Simulation summary

As measured, unstrained NbGe2 (P6222) has a band gap of 0 eV (a metal, no gap). vdW-DF2 predicts that NbGe2 (space group I4/mmm) (-0.75% biaxial strain in the (001) plane) has a calculated bandgap energy of 0.0 eV.
Experimentally, unstrained MoSe2 (2H, P63/mmc) has a band gap of 1.1 eV (bulk, indirect). r2SCAN+rVV10 gives MoSe2 (space group C2/m) (+2.25% biaxial strain in the (100) plane, other dimensions held) a calculated bandgap energy of 0.0 eV.
PBEsol gives La4PtSeS2 (space group Imma) (Imma order with 62% unlike pairs) a calculated bandgap energy of 0.0 eV.
As measured, unstrained ScP (Fm-3m) has a band gap of 1.1 eV. WC gives ScP (space group P-6m2) (-3% uniaxial strain along [11-20]) a calculated bandgap energy of 0.0 eV.
DD-RSH-CAM predicts that KSrSb (space group P4/nmm) has a calculated bandgap energy of 2.0 eV.
evGW0@PBEsol gives Sc4Ag4Te7Se (space group R3m) a calculated bandgap energy of 1.3 eV.
MS-B86bl gives Cd3CaO4 (space group Cmmm) a calculated bandgap energy of 0.3 eV.
HSE06 predicts that InNbO4 (space group P2/c) (+0.5% uniaxial strain along [010]) has a calculated bandgap energy of 4.8 eV.
r2SCAN predicts that Zr2TiBi (space group Cmcm) (-0.75% uniaxial strain along [001]) has a calculated bandgap energy of 0.0 eV.
r2SCAN+D3(BJ) predicts that TaNO2F6 (space group C2/m) (remark: doubtful) has a calculated bandgap energy of 4.2 eV.
HSE06 gives Cd2Hg5S7 (space group R3m) a calculated bandgap energy of 0.8 eV.
r2SCAN50 gives C26H10N4 (space group P-1) (at 8 GPa) (remark: doubtful: the k-mesh, or the interpolation on it, may be too coarse) a calculated bandgap energy of 2.1 eV.
PBEsol predicts that IrAlF6 (space group R-3) has a calculated bandgap energy of 2.1 eV.
When GaP0.5As0.5 (alloy, F-43m) is measured, the band gap is 2.0 eV (300 K). PBEsol predicts that CuAu-ordered GaP0.5As0.5 has a calculated bandgap energy of 1.0 eV.
CAM-B3LYP predicts that C10H24P2O4 (space group C2/m) (at 2 GPa) has a calculated bandgap energy of 8.1 eV.
r2SCAN predicts that Ir3Te4 (space group R-3m) (-1.6% biaxial strain in the (11-20) plane) has a calculated bandgap energy of 0.0 eV.
HSE06 gives ordered Hf0.5Zr0.5B2 (space group P6/mmm) (-3% biaxial strain in the (10-10) plane) a calculated bandgap energy of 0.0 eV.
PBEsol predicts that KYbBr3 (space group Pm-3m) (+1.5% biaxial strain in the (111) plane, other dimensions held) (remark: 4f levels left out) has a calculated bandgap energy of 3.8 eV.
When unstrained SnSe (orthorhombic GeS type, Pnma) is measured, the band gap is 0.9 eV. r2SCAN gives SnSe (space group P6_3/mmc) (on the lattice of SnS) a calculated bandgap energy of 0.0 eV.
r2SCAN predicts that Ti2ZrSe5Te (space group P3m1) (+1.5% biaxial strain in the (0001) plane) has a calculated bandgap energy of 0.0 eV.
HSE06 gives CsSbF4 (space group C2) a calculated bandgap energy of 5.7 eV.
PBEsol predicts that CsRbK2Pt2Te4 (space group C2) (-1% biaxial strain in the (010) plane) has a calculated bandgap energy of 0.8 eV.
HSE06 gives Hf2CoIn (space group P4/mmm) (spins alternating (110) planes) a calculated bandgap energy of 0.0 eV.
r2SCAN gives Mg2RhIn (space group Cmcm) (+1.2% shear strain between [001] and [010]) a calculated bandgap energy of 0.0 eV.